{"formula": "strontium chloride SrCl2", "sg": "P-3m1, trigonal", "xc": "r²SCAN+D3(BJ)", "formation energy [eV per atom]": -2.81, "lab value": "SrCl2 (cubic, Fm-3m): formation enthalpy -828.9 kJ/mol (298 K)"}
{"formula": "hafnium boride Hf3B4", "sg": "Immm, orthorhombic", "case": "at 15 GPa", "xc": "r2SCAN", "longest distance from Hf to its first shell of neighbours [Å]": 2.681, "change in volume [%]": -5.894}
{"formula": "intermetallic MnCo2Al", "sg": "P4/mmm, tetragonal", "xc": "OFR2", "magnetic moment [μB per atom]": 1.02, "lab value": "MnCo2Al (Fm-3m): saturation moment per atom 1.018 μB"}
{"formula": "cadmium lead sulfide Cd2PbS3", "sg": "I4/mmm, tetragonal", "xc": "HSE06", "computed smallest direct gap [eV]": 1.482}
{"formula": "magnesium zinc mercury telluride MgZnHg2Te4", "sg": "I-42m, tetragonal", "xc": "B3LYP", "computed smallest direct gap [eV]": 1.178}
{"formula": "lanthanum lutetium aluminum oxide LaLuAl2O6", "sg": "P4/mmm, tetragonal", "xc": "HSE06", "computed smallest direct gap [eV]": 5.219}
{"formula": "bromoform (CHBr3)", "sg": "P6_3, hexagonal", "case": "at 2 GPa", "xc": "PET-OMat-S+D3(BJ) (machine-learned potential)", "volume [Å³ per atom]": 20.8}
{"formula": "C28H16S2", "sg": "P2_1/c, monoclinic", "xc": "r²SCAN+D3(BJ)", "lattice constant a [Å]": 12.30, "lattice constant b [Å]": 4.671, "lattice constant c [Å]": 16.90, "density [g/cm³]": 1.523, "mean distance to the nearest neighbour [Å]": 1.192, "β of the conventional cell [°]": 110.8, "lab value": "a = 12.339, b = 4.748, c = 16.949 Å (single crystal, 113 K, single-crystal X-ray diffraction, on the paper's own axes)"}
{"formula": "intermetallic Hf3Pt2PdAl3", "sg": "P-62m, hexagonal", "xc": "HSE06", "remark": "without LO-TO splitting", "highest zone-center phonon [cm⁻¹]": 322}
{"formula": "intermetallic Rh8Au", "sg": "I4/mmm, tetragonal", "case": "-3% biaxial strain in the (001) plane", "xc": "r2SCAN", "volume [Å³ per atom]": 13.7}
{"formula": "intermetallic NbPt", "sg": "Pmma, orthorhombic", "case": "+1.5% shear strain between [001] and [100]", "xc": "mBEEF", "density of states within about 0.2 eV of the Fermi level [states/eV per atom]": 0.841, "mean Fermi velocity [10⁵ m/s]": 4.054}
{"formula": "iron cobalt boride FeCoB2", "sg": "Amm2, orthorhombic", "case": "+2% biaxial strain in the (100) plane", "xc": "LDA", "magnetic moment [μB per atom]": 0.25}
{"formula": "K4Na2SbBi", "sg": "P-6m2, hexagonal", "xc": "WC", "volume [Å³ per atom]": 38.0}
{"formula": "sodium gold oxide NaAuO2", "sg": "Cmcm, orthorhombic", "case": "+3% uniaxial strain along [010], other dimensions held", "xc": "PBEsol", "uniaxial stress, positive in tension [GPa]": 3.271}
{"formula": "Sr4Hf3O10", "sg": "I4/mmm", "case": "at 5 GPa", "xc": "TASK", "electron effective mass [electron masses]": 0.51}
{"formula": "C11H20N2O3", "sg": "P1, triclinic", "case": "at 4 GPa", "xc": "r²SCAN+D3(BJ)", "computed smallest direct gap [eV]": 5.228}
{"formula": "Sc2Te2ClBr", "sg": "Cm, monoclinic", "xc": "r²SCAN+rVV10+SOC", "hole mass (harmonic mean over directions) [m_e]": 0.729}
{"formula": "PdTeSe", "sg": "P-3m1, trigonal", "xc": "rVV10", "elastic constant C33 [GPa]": 67.53, "elastic constant C44 [GPa]": 13.04, "Poisson's ratio (Hill average)": 0.354}
{"formula": "ZrHf3Si2Te2", "sg": "P3m1, trigonal", "xc": "MACE-MPA-0 (machine-learned potential)", "bulk modulus [GPa]": 95}
{"formula": "HgSn3STe3", "sg": "R3m, rhombohedral", "xc": "LDA", "computed band gap [eV]": 0.00}
{"formula": "intermetallic Mn14VCo", "sg": "P4/mmm, tetragonal", "xc": "PBEsol+DMFT", "largest lasting moment of a d shell in the paramagnet [μB]": 0.658, "largest instantaneous moment of a d shell [μB]": 2.130, "mass enhancement of the quasiparticles": 1.693}
{"formula": "nickel cobalt germanide NiCo4Ge2", "sg": "R-3m, rhombohedral", "case": "-0.75% biaxial strain in the (0001) plane", "xc": "r2SCAN", "remark": "doubtful", "volume [Å³ per atom]": 11.9}
{"formula": "PtFe15", "sg": "Pm-3m", "case": "+1% uniaxial strain along [001]", "xc": "r2SCAN", "magnetic moment [μB per atom]": 2.47}
{"formula": "Ag2CO3", "sg": "P21/m", "case": "+1% uniaxial strain along [001]", "xc": "r2SCAN", "electron effective mass [electron masses]": 0.73}
{"formula": "cadmium telluride CdTe", "sg": "P4_2/mnm, tetragonal", "xc": "rev-vdW-DF2", "computed band gap [eV]": 0.63, "lab value": "CdTe (F-43m): band gap 1.45 eV (bulk)"}
{"formula": "calcium chromium manganese phosphide CaCrMnP2", "sg": "I-4m2, tetragonal", "xc": "optB86b-vdW", "computed band gap [eV]": 0.00}
{"formula": "Cr7Pt", "sg": "I4/mmm", "xc": "MACE-MPA-0 (machine-learned potential)", "elastic constant C44 [GPa]": 85.77, "Poisson's ratio (Hill average)": 0.294, "longitudinal speed of sound in a polycrystal [km/s]": 5.615, "transverse speed of sound in a polycrystal [km/s]": 3.031, "elastic Debye temperature [K]": 433.7}
{"formula": "CCl3F3Ge", "sg": "C2/m, monoclinic", "xc": "r²SCAN+D3(BJ)", "mean distance from the Ge site to its 4 nearest neighbours [Å]": 2.089}
{"formula": "Bi3SbSe2Te4", "sg": "Pm", "xc": "evGW0@r²SCAN", "computed smallest direct gap [eV]": 0.544}
{"formula": "D022 Al3V", "case": "-1% biaxial strain in the (110) plane", "xc": "WC", "volume [Å³ per atom]": 14.3}
{"formula": "barium titanium oxide Ba3Ti2O7", "sg": "Imm2, orthorhombic", "xc": "HSE06+BSE", "binding energy of the lowest direct exciton [eV]": 0.477, "energy of the lowest bright exciton [eV]": 3.269, "refractive index at 589 nm with excitons": 2.322}
{"formula": "Ag2TiS2Te", "sg": "Cmc21", "xc": "HSE06", "computed band gap [eV]": 1.50}